O6RuSr2Zr (I4/m), ε_[001] = -2%, uniaxial by GGA-PBE → density of states within about 0.2 eV of the Fermi level 0.266 states/eV per atom, spin polarisation near the Fermi level -97.72 %, largest spin moment on one atom 1.407 μB, energy relative to the unstrained cell 5.064 meV/atom, uniaxial stress, positive in tension -6.157 GPa
hcp cobalt metal (P63/mmc), (0001) in-plane biaxial strain of +2.4% by SevenNet-0 (machine-learned potential) → volume 11.2 Å³ per atom; vs expt.: unstrained Co (P63/mmc): volume 11.07 Å³/atom (diffraction)
TaC (P63/mmc) by MACE-MPA-0 (machine-learned potential) → volume 11.6 Å³ per atom; vs expt.: TaC (Fm-3m): volume 11.04 Å³/atom (diffraction)
β-GaS (P63/mmc) by PET-MAD-S 1.6+D3(BJ) (machine-learned potential) → lowest optical phonon at the zone centre (negative if imaginary) 23.82 cm⁻¹
lead zirconium oxide (Amm2) by RPBE → hole mass (harmonic mean over directions) 0.628 m_e
Sn2PI (Pmc21), -1.5% biaxial strain in the (100) plane by r2SCAN+rVV10 (remark: doubtful: it includes the strain energy of another functional's geometry) → energy relative to the unstrained cell 1.742 meV/atom
CdSnSSe (P4/mmm), at 3 GPa by GGA-PBE → density of states within about 0.2 eV of the Fermi level 0.183 states/eV per atom, mean Fermi velocity 7.427 10⁵ m/s
TiIrRu2Si4 (Pm) by SevenNet-l3i5 (machine-learned potential) → volume 13.6 Å³ per atom